Simulation summary

1. Pt2CuIn [P4/mmm]: DFT-r2SCAN density ρ 15.31 g/cm³, formation energy with respect to competing phases 9 meV atom⁻¹, cohesive energy E_c 4.84 eV/atom, N(E_F) 0.26 per eV per atom
2. Na1 Np1 O4 [C2/m]: DFT-r2SCAN density ρ 6.23 g/cm³, formation energy with respect to competing phases 63 meV atom⁻¹, cohesive energy E_c 5.34 eV/atom
3. Al1 Cs1 O6 Ti2 [R3m]: DFT-r2SCAN computed E_g^dir 2.49 eV
4. Ag2 Cs1 F5 Na1 [P4/mmm]: DFT-r2SCAN volume 16.3 A^3/atom
5. layered α-LiAlO2: DFT-r2SCAN net magnetic moment μ 0.00 μ_B/atom
6. F6 Rh1 [Im-3m]: DFT-r2SCAN enthalpy of formation -1.40 eV/atom
7. Cl2 Sr2 Te1 [P-3m1]: DFT-r2SCAN net magnetic moment μ 0.00 μ_B/atom
8. Cs2NaInF6 [Fm-3m]: DFT-r2SCAN enthalpy of formation -3.02 eV/atom
9. Ba12Cr10B2O31 [C2]: r²SCAN+U net magnetic moment μ 0.00 μ_B/atom
10. Ta6TeSe2 [C2/m]: r²SCAN+rVV10 density ρ 12.60 g/cm³, formation energy with respect to competing phases 7 meV atom⁻¹, cohesive energy E_c 6.88 eV/atom, N(E_F) 0.67 per eV per atom
11. GdPd2Au [P4/mmm]: DFT-r2SCAN enthalpy of formation -0.82 eV/atom
12. Co2 Ge1 Sc1 [Fm-3m]: DFT-r2SCAN bulk modulus B 146 GPa
13. Cu6 Pd1 Zn1 [P4/mmm]: DFT-r2SCAN G-modulus 57 GPa, E 153 GPa
14. Ba2La2Cu2ZnSiO10 [Fmm2]: DFT-r2SCAN enthalpy of formation -2.54 eV/atom
15. Nb3PdH3 [P4/mmm]: DFT-r2SCAN volume 10.7 A^3/atom
16. Ba1 Li2 O4 Pb1 [C2/m]: DFT-r2SCAN (remark: the crystal is unstable) O2 release energy -2.45 eV per molecule
17. scheelite-type RbReO4: r²SCAN+rVV10 density ρ 5.15 g/cm³, cohesive energy E_c 5.43 eV/atom [measured: density = 4.99 g/cm³ (H0_4)]
18. Cl2 Li1 Mg2 N1 [P-3m1]: DFT-r2SCAN net magnetic moment μ 0.00 μ_B/atom
19. scheelite SrWO4 [I41/a]: r²SCAN+rVV10 enthalpy of formation -2.92 eV/atom [measured: formation enthalpy = -1639 kJ/mol (298 K, Barin's thermochemical tables)]
20. Ti3HgN [Pm-3m]: DFT-r2SCAN maximum local magnetic moment 0.32 μB, saturation magnetization 0.23 T, magnitude of the spin polarisation P at the Fermi energy 17 %, ferromagnetic stabilization energy relative to the lowest competing magnetic order 3 meV per magnetic atom
21. GeP2 [Pbam], gap: G0W0, wavelength: 589, thickness: 500: G0W0@r²SCAN computed G0W0 band gap to which the spectrum is shifted 2.03 eV
22. Bi1 Pt3 Se5 [P31m]: DFT-r2SCAN density ρ 9.94 g/cm³, formation energy with respect to competing phases 9 meV atom⁻¹, cohesive energy E_c 3.98 eV/atom, N(E_F) 0.22 per eV per atom
23. Mn3 Sb2 Te2 [C2/m]: DFT-PBE density ρ 6.94 g/cm³, formation energy with respect to competing phases 18 meV atom⁻¹, cohesive energy E_c 3.21 eV/atom, N(E_F) 0.47 per eV per atom
24. La2 S1 Se2 [Pnma]: DFT-HSE06 computed E_g^dir 1.29 eV, density ρ 5.75 g/cm³